According to AM05+SOC, TiTaRu2 (space group No. 225) has an average Fermi velocity of 3.265 10⁵ m/s. According to rSCAN, Ba3SrTa2O9 (space group No. 194) (remark: doubtful) has an electron effective mass m* of 1.41 m₀. At the PBEsol level, BaSrZr2O6 (space group Pmm2) (remark: doubtful) shows a harmonic mean of the directional hole effective masses of 1.321 m₀. At the WC level, SnSi3O8 (space group No. 5) (remark: doubtful) shows a harmonic mean of the directional hole effective masses of 4.180 m₀. According to PBE, Zn2GaAl3O8 (space group Cm) (-3% uniaxial strain along [001]) has an energy relative to the unstrained structure of 4.825 meV/atom and a longitudinal stress in uniaxial tension (+) or compression (−) of -4.817 GPa. According to RPBE, AgInS2 (space group No. 156) has a N(EF) of 0.242 states/eV per atom and an average Fermi velocity of 2.011 10⁵ m/s. According to RPBE, rock-salt NaBr (under 1.5 GPa pressure) has an electron effective mass m* of 0.34 m₀. At the PBE level, rutile-type CaBr2 shows a mean atomic volume of 34.5 Å³ per atom. Experimentally, CaBr2 (Pnnm) has a volume of 32.74 Å³/atom (diffraction). According to GFN1-xTB (tight binding), W4SSe7 (space group P3m1) (+1.2% biaxial strain in the (0001) plane) has a mean atomic volume of 19.0 Å³ per atom. At the PBE level, CdZn2O3 (space group No. 8) shows a calculated minimum direct band gap of 0.210 eV. At the PBEsol level, Rb2TlBiCl6 (space group No. 225) shows an electron effective mass m* of 0.27 m₀. According to GW (G0W0@PBE), HfSnO4 (space group No. 125) has a calculated minimum direct band gap of 4.561 eV.